Benchmark for Zr2Co4P3 (P-62m)

Volume. Experiment gives 12.90 Å³/atom (diffraction). Calculations give 12.68 Å³/atom with r2SCAN meta-GGA.